formula	symmetry	case	theory	remark	result	lab value
AlInSb2	P-4m2	-	PBEsol	-	direction-averaged hole mass m_h (harmonic mean) 0.079 m₀; VRH shear modulus G 24.64 GPa; Hill-averaged Young's modulus 63.20 GPa; Γ-point frequency of the computational cell's topmost phonon branch 308.5 1/cm; E_mix (ref. AlSb and InSb, both F-43m) 7.219 meV per atom; Hill-averaged Poisson ratio 0.283	-
AlB2P2As	I-4m2	-	mBJ	-	direction-averaged hole mass m_h (harmonic mean) 0.345 m₀	-
antifluorite disodium selenide	-	P = 2 GPa	vdW-DF	doubtful	direction-averaged hole mass m_h (harmonic mean) 0.842 m₀	-
caesium auride	Pm-3m	uniaxial strain ε = -1.2% along [001]	PBE+D3(BJ)	-	direction-averaged hole mass m_h (harmonic mean) 0.168 m₀; strain energy E_s 0.279 meV per atom; longitudinal stress in uniaxial tension (+) or compression (−) -0.182 GPa	-
wurtzite zinc monosulfide	P6_3mc	-	PBE	-	direction-averaged hole mass m_h (harmonic mean) 0.434 m₀	hole mass = 1.4 m_e (along c, top)
cubic barium metastannate	-	P = 5 GPa	PBE	doubtful	direction-averaged hole mass m_h (harmonic mean) 0.993 m₀	-
antifluorite Rb2Se	Fm-3m	-	AM05	-	direction-averaged hole mass m_h (harmonic mean) 5.128 m₀	-
AlB2N3	I-4m2	(001) biaxial strain, ε = +0.8%	PBE+D3(BJ)	doubtful	direction-averaged hole mass m_h (harmonic mean) 0.810 m₀	-
half-Heusler HfPtGe	F-43m	-	PBEsol	-	direction-averaged hole mass m_h (harmonic mean) 0.317 m₀; VRH shear modulus G 65.72 GPa; Hill-averaged Young's modulus 174.0 GPa; C11 227.2 GPa; C12 132.9 GPa	-
InBN2	P-4m2	-	LDA	-	direction-averaged hole mass m_h (harmonic mean) 0.330 m₀	-
zinc-blende CdTe	F-43m	+3% uniaxial strain along [001], other dimensions held	PBEsol	-	direction-averaged hole mass m_h (harmonic mean) 0.119 m₀; strain energy E_s 4.859 meV per atom; longitudinal stress in uniaxial tension (+) or compression (−) 1.538 GPa	unstrained CdTe (F-43m): hole mass = 0.72 m_e
half-Heusler TiNiGe	F-43m	-	PBEsol	-	direction-averaged hole mass m_h (harmonic mean) 0.877 m₀; VRH shear modulus G 90.42 GPa; Hill-averaged Young's modulus 228.3 GPa; C11 263.9 GPa; C12 108.2 GPa	-
cubic aluminum monophosphide	-	(001) biaxial strain, ε = +1%	r2SCAN	-	direction-averaged hole mass m_h (harmonic mean) 0.360 m₀; strain energy E_s 1.728 meV per atom; average in-plane stress (tensile positive) 1.353 GPa	-
cubic strontium difluoride	-	-	PBE	doubtful	direction-averaged hole mass m_h (harmonic mean) 2.311 m₀	-
loellingite iron diarsenide	-	uniaxial strain ε = +3% along [100]	r2SCAN	doubtful	direction-averaged hole mass m_h (harmonic mean) 0.690 m₀	-
YGaN2	P3m1	(11-20) biaxial strain, ε = -2.25%	LDA	doubtful	direction-averaged hole mass m_h (harmonic mean) 2.231 m₀	-
lithium indate	I4_1/amd	-	GLLB-SC	-	direction-averaged hole mass m_h (harmonic mean) 0.976 m₀	-
cubic trilithium antimonide	-	-	PBEsol	-	direction-averaged hole mass m_h (harmonic mean) 0.278 m₀	-
zinc-blende boron monoarsenide	-	under biaxial strain of +1.6% in the (111) plane, other dimensions fixed	optB88-vdW	-	direction-averaged hole mass m_h (harmonic mean) 0.236 m₀; strain energy E_s 7.448 meV per atom; average in-plane stress (tensile positive) 5.145 GPa	-
gallium monophosphide	-	(001) biaxial strain, ε = +0.8%	PBEsol	-	direction-averaged hole mass m_h (harmonic mean) 0.201 m₀; strain energy E_s 1.002 meV per atom; average in-plane stress (tensile positive) 1.103 GPa	unstrained GaP (F-43m): hole mass = 0.67 m_e (300 K)
Cd2SSe	P-4m2	uniaxial strain ε = -1% along [001]	GLLB-SC	-	direction-averaged hole mass m_h (harmonic mean) 0.307 m₀	-
CuAu-ordered GaAlN2	P-4m2	-	LAK	-	direction-averaged hole mass m_h (harmonic mean) 0.561 m₀	-
Sr2ZnN2	I4/mmm	(001) biaxial strain, ε = +2.25%	PBE	doubtful	direction-averaged hole mass m_h (harmonic mean) 0.813 m₀	-
BeZnS2	P3m1	uniaxial strain ε = +1% along [0001]	r2SCAN	-	direction-averaged hole mass m_h (harmonic mean) 0.567 m₀	-